| Crystal | Symmetry | Case | Functional | Remark | Result | observed |
|---|---|---|---|---|---|---|
| HfSi | - | (100) film, about 14 Å thick, with Zr for the outermost Hf | GGA-PBEsol | - | work function 2.68 eV | - |
| Nb₂Ta | Fmmm | - | GGA-PBE | - | formation energy per atom 0.00 eV per atom | - |
| TiZrSe₂Te₂ | Pm | freestanding sheet, 2-layer slab | PBE+D3(BJ) | doubtful | work function 4.86 eV | - |
| InAlSb2 | P3m1 | neutral Al-on-Sb antisite (next to 1 Al and 3 In), 36-atom cell, from the pure elements | GGA-PBEsol | doubtful | E_f 1.58 eV | - |
| MgCdTe2 | R3m | - | HSE06 | - | computed band gap E_g 2.05 eV | - |
| ZnMg₃O₄ (11-20) surface | R-3m | film thickness 6.0 Å | r2SCAN+D4 | doubtful: it includes the strain energy of another functional's geometry | surface formation energy 2.30 J m⁻² | - |
| Ni₂B | I4/mcm | - | GGA-PBEsol | - | average volume per atom 8.5 Å³ per atom | volume = 8.82 Å³/atom (diffraction) |
| Ga₅P₄Sb | I-4m2 | - | GGA-PBEsol | - | lattice parameter along the a axis 3.938 Å; lattice parameter c 27.84 Å; density 4.570 g/cm³; nearest-neighbor distance averaged over all atoms 2.394 Å; shortest interatomic contact 2.373 Å | - |
| rock-salt RbCl (001) surface | Fm-3m | film thickness 6.5 Å | r2SCAN+D3(BJ) | - | ionisation energy 6.33 eV | - |
| AlInAsP | Pmn2₁ | - | GGA-PBE | - | density 4.154 g/cm³; nearest-neighbor distance averaged over all atoms 2.464 Å; lattice parameter along the a axis 4.110 Å; unit cell dimension b 8.291 Å; lattice parameter c 5.811 Å; P–neighbour distance averaged over the 4 closest atoms 2.465 Å | - |
| GaAlP2 | Pmn21 | - | rSCAN | doubtful: it includes the strain energy of another functional's geometry | formation energy per atom -0.64 eV per atom | - |
| CuAuCs₂O₂ (010) surface | C2/m | film thickness 5.8 Å | GGA-PBEsol | - | surface formation energy 0.19 J m⁻² | - |